NiCu2Sn (space group Amm2)
functional: DFT-PBEsol
formation energy: -0.09 eV per atom
observed: NiCu2Sn (alloy, Fm-3m): formation enthalpy = -56.39 kJ/mol, or -0.1461 eV/atom (298 K, tin solution drop calorimetry)